Calculations on monoclinic LiMoCl4 (P2/c) with r2SCAN+rVV10 yield an atomic volume of 21.9 Å³/atom.

Calculations on MnF3 (I4122) with r2SCAN+U yield an atomic volume of 19.8 Å³/atom. When MnF3 (C2/c) is measured, the volume is 12.55 Å³/atom (diffraction).